Formula; Space group; Functional; Result; experiment
NaSr₂IrO₆; P2₁/c; HSE06; calculated direct band gap 1.28 eV; -
Pb₂ThCl₈; Cm; HSE06; "calculated direct band gap 4.33 eV; calculated band-gap energy (incl. SOC) 3.78 eV; calculated smallest direct gap including spin–orbit coupling (SOC) 3.83 eV"; -
LaYbSe₃; Cmcm; HSE06; calculated direct band gap 1.20 eV; -
C₁₉H₂₁NO₃; P1; HSE06; "calculated direct band gap 5.07 eV; calculated band-gap energy (incl. SOC) 5.04 eV"; -
K4AuICl2; P2/m; r²SCAN+rVV10; "calculated direct band gap 3.41 eV; calculated band-gap energy (incl. SOC) 3.28 eV"; -
β-PbAlO(BO₃); -; HSE06; "calculated direct band gap 3.72 eV; calculated band-gap energy (incl. SOC) 3.57 eV; calculated smallest direct gap including spin–orbit coupling (SOC) 3.57 eV"; -
nickelous bromide (NiBr₂); R3̄m; HSE06; calculated direct band gap 3.51 eV; band gap = 3.5 eV (single crystal, 100 K, photoconductivity)
CaLa₂NpN₄; Fmm2; HSE06; calculated direct band gap 1.33 eV; -